First-principles data

Q: What does HSE06 give for AgCrF₂Te (P4/mmm) (spin spiral, turn angle 120°)?
A: The maximum site-projected spin moment is 3.338 μB.

Q: What does WC give for CuFeO2 (P63/mmc) (spins parallel)?
A: The maximum site-projected spin moment is 1.021 μB.
Measurements on CuFeO2 (R-3m) find an ordered moment of 4.4 μB (for Fe, by neutron diffraction).